DFT results

According to PBEsol+D3(BJ), Sr substituting for Cs in CsCd4As3 [P4/mmm] (1 in 4) (remark: doubtful: it includes the strain energy of another functional's geometry) has a substitution energy of -0.20 eV.

According to DFT-LDA, Ge substituting for As (Ge_As) (next to 4 Ga) in InGaPAs [R3m] (1 out of 8) (remark: doubtful: it includes the strain energy of another functional's geometry) has a substitution energy of 1.05 eV.

According to SevenNet-0 (machine-learned potential), Cu substituting for Mg (Cu_Mg) in Mg2Mn3AlSe8 [R-3m] (1 out of 4) has a substitution energy of 2.04 eV.

According to r2SCAN+D3(BJ), Ta substituting for W (Ta_W) in NbWSSe3 [P3m1] (1 out of 4) (remark: doubtful) has a density of states N(E) averaged over approximately E_F ± 0.4 eV of 0.452 states/eV per atom.

At the DFT (PBE) level, Ti5Te4 [I4/m] shows a density of states N(E) averaged over approximately E_F ± 0.2 eV of 0.776 states/eV per atom.

At the DFT (PBE) level, the (010) fergusonite LaNbO4 surface [C2/c] (d_slab = 5.7 Å) (remark: doubtful: it includes the strain energy of another functional's geometry) shows a surface energy σ of 0.88 J m-2.

At the r2SCAN meta-GGA level, Zn substituting for Al (Zn_Al) in Ti2AlN MAX phase (1 out of 8) shows a unit-cell parameter a of 2.983 Å, a lattice parameter c of 13.60 Å, a doped-site bond distance d_avg, averaged over the 12 nearest neighbours of 2.901 Å and a relative change in mean atomic volume of -0.024 %.

According to revPBE+D3(BJ), Sn4TeS3Se4 [P3m1] (remark: doubtful: it relaxed to a cell whose proportions differ from the given one's by over 8%) has a CBM effective mass of 0.32 m_0.

At the HSEsol level, alpha-MgH2 [P42/mnm] shows a computed largest eigenvalue gap in the neighborhood of the Fermi level of 4.671 eV and a computed energy gap between occupied and unoccupied states of 4.671 eV.

At the DFT-LDA level, the (010) Cs2KRbS6 surface [Cm] (d_slab = 11.4 Å) shows a computed direct band gap of 1.329 eV.

At the DFT (PBE) level, a neutral missing N atom (v_N) (site 2 of 2) in In3N2As [P6_3mc] (36-atom supercell, referenced to the pure elements) shows a defect formation enthalpy ΔH_f of 0.96 eV.

According to DFT (PBEsol), Mg3ZnS2O2 [Cmmm] has an average distance from S to its 6 nearest neighbors of 2.398 Å.

At the PBE+D3(BJ) level, Pt4Se7Te [Cm] shows a computed band gap of 0.00 eV.

According to DFT (PBE), CuFeOSe [P3m1] (remark: not the ground state) has a density of states N(E) averaged over approximately E_F ± 0.2 eV of 0.651 states/eV per atom, a ⟨v_F⟩ of 2.185 10⁵ m/s, a spin polarisation in the vicinity of the Fermi level of -51.88 % and a largest local spin magnetic moment μ_spin of 3.279 μB.

At the PET-MAD-S 1.6 (machine-learned potential) level, hexagonal WSi2 [P6_222] shows a ΔE_f of -0.24 eV atom⁻¹. Experiment gives WSi2 (C11 tetragonal, I4/mmm) a formation enthalpy of -22 kcal/mol.

According to HSE06@PBE, the (100) SiGeO4 surface [P-42_1m] (d_slab = 8.7 Å) has a CBM depth below vacuum of 5.16 eV.

According to DFT (PBEsol), O substituting for N (next to 1 Pb and 3 Si) in PbSi5N8 [R-3m] (1 in 16) has a doped-site bond distance d_avg, averaged over the 4 nearest neighbours of 2.153 Å and a relative change in mean atomic volume of 13.69 %.

According to HSE06@PBE, Ga2AlN3 [P3m1] has a computed direct band gap of 3.646 eV. In the lab, Ga2AlN3 (alloy, P63mc) shows a band gap of 4.09 eV (film, photoluminescence peak).

According to r2SCAN+SOC, Sb substituting for Sn (Sb_Sn) in SnCdSeTe [R3m] (1 out of 7) (remark: doubtful: it includes the strain energy of another functional's geometry) has a substitution energy of 0.68 eV.

At the PET-OMat-S (machine-learned potential) level, the (100) Fe2CoNi surface [I-4m2] (d_slab = 7.0 Å) shows a surface energy σ of 2.44 J m-2.

At the PET-OMat-S (machine-learned potential) level, Ta3NbSi4C8 [I-4m2] shows an incompressibility of 187 GPa.

At the DFT (PBEsol) level, Mg2SnGeO6 [R3] shows an average volume per atom of 10.4 Å³ per atom.

At the DFT (PBE) level, C substituting for P (C_P) in GaP [P3m1] (1 out of 18) shows a computed largest eigenvalue gap in the neighborhood of the Fermi level of 1.264 eV and a computed energy gap between occupied and unoccupied states of 0.000 eV. As measured, undoped GaP (phase not stated) has a band gap of 2.25 eV (300 K, thermal band gap).

According to DFT (PBEsol), the (110) SnPbS2 surface [P4/mmm] (d_slab = 5.9 Å) has a surface energy σ of 0.13 J m-2.